Simulation summary

LDA gives infinite-layer GdNiO₂ a magnetic moment of 1.74 μB per atom.
SevenNet-l3i5 (machine-learned potential) gives LaTaN₂O (No. 69) (-3% strain applied along the [100] axis) an energy relative to the unstrained cell of 10.61 meV/atom and a uniaxial stress, positive in tension of -8.025 GPa.
PBEsol predicts that NiPdZn₁₀ (No. 44) (+2.25% strain applied along the [010] axis) has a density of states within about 0.4 eV of the Fermi level of 0.286 states/eV per atom, an energy relative to the unstrained cell of 3.025 meV/atom and a uniaxial stress, positive in tension of 3.217 GPa.
mBEEF predicts that HfZrTiS₆ (No. 8) (remark: doubtful) has an electron effective mass of 0.84 electron masses.
SevenNet-0 (machine-learned potential) gives BaZn2O3 (Immm) a formation energy of -1.83 eV per atom.
PET-OMat-S (machine-learned potential) gives MgLi₂SiTe₄ (No. 121) a shear modulus (Hill average) of 13.12 GPa, a Young's modulus (Hill average) of 33.95 GPa, an elastic constant C11 of 42.84 GPa, an elastic constant C12 of 25.58 GPa, an elastic constant C13 of 18.75 GPa and an elastic constant C33 of 37.42 GPa.
r2SCAN+rVV10 predicts that CO2 (Fm-3m) (at 4 GPa) has a volume of 7.2 Å³ per atom. Experimentally, CO2 (Pa-3) at ambient pressure has a volume of 14.82 Å³/atom (150 K, diffraction).
SCAN gives CdIr₂Ga₂ (No. 127) (lattice fixed to that of MgIr₂Ga₂) a calculated band gap of 0.00 eV.
PBEsol gives LuFeSi (No. 129) (remark: without LO-TO splitting) a highest zone-center phonon of 398 cm⁻¹.
r2SCAN+rVV10 predicts that B2 CoGa (No. 221) (under biaxial strain of -0.75% in the (111) plane) has a volume of 11.3 Å³ per atom. In the lab, unstrained CoGa (Pm-3m) shows a volume of 11.92 Å³/atom (diffraction).
PBEsol+D3(BJ) gives ordered Cd₀.₄Zn₀.₆S₀.₂Se₀.₈ (No. 160) a formation energy of -0.53 eV per atom.
r2SCAN predicts that Sr₂ScBiSn₂O₉ (No. 65) has a calculated smallest direct gap of 2.809 eV.
MS0 gives BiSbO4 (I41/amd) a volume of 16.0 Å³ per atom. When BiSbO4 (C2/c) is measured, the volume is 12.86 Å³/atom (293 K, diffraction).
PBEsol predicts that Cs₃K₂AuBi₂ (No. 166) ([0001], [112̄0] shear strain component = +1.8%) has an electron effective mass of 0.15 electron masses.
GW (G0W0 from r2SCAN) gives W2CrSe4Te2 (P3m1) (at 2 GPa) a calculated smallest direct gap of 0.976 eV.
r2SCAN predicts that ordered Sn₀.₅Si₀.₅C₂P₄ (No. 215) has a density of states within about 0.4 eV of the Fermi level of 0.561 states/eV per atom.
PET-OMat-S (machine-learned potential) predicts that Ti₄Co₃ (No. 148) has a formation energy of -0.32 eV per atom.
r2SCAN predicts that Mn3P (P6322) (remark: not the ground state) has a density of states within about 0.2 eV of the Fermi level of 0.463 states/eV per atom, a spin polarisation near the Fermi level of -45.67 % and a largest spin moment on one atom of 3.188 μB.
AM05 predicts that Ag6Si2O7 (P2/c) (-1.5% uniaxial strain along [010]) has a calculated smallest direct gap of 0.535 eV.
mBJ gives CdMnTe₂ (No. 8) (under biaxial strain of +2% in the (001) plane) a largest spin moment on one atom of 4.227 μB.
PET-OMat-S (machine-learned potential) gives Ag₃AsSSe₃ (No. 8) a shear modulus (Hill average) of 10.77 GPa, a Young's modulus (Hill average) of 28.80 GPa, a Poisson's ratio (Hill average) of 0.337, a longitudinal speed of sound in a polycrystal of 2.858 km/s, a transverse speed of sound in a polycrystal of 1.416 km/s and an elastic Debye temperature of 160.2 K.
PBEsol predicts that CoNb (Pm-3m) (on the lattice of CoV) has a magnetic moment of 0.00 μB per atom.
revTPSS predicts that NbRuIrCu (No. 47) (under biaxial strain of +1.2% in the (001) plane) has a density of states within about 0.2 eV of the Fermi level of 0.910 states/eV per atom, a mean Fermi velocity of 2.933 10⁵ m/s, an energy relative to the unstrained cell of 4.429 meV/atom and a mean in-plane stress, positive in tension of 4.333 GPa.
PET-OMat-S (machine-learned potential) gives HgIn₄P₄S (No. 160) a lowest optical phonon at the zone centre (negative if imaginary) of 25.43 cm⁻¹.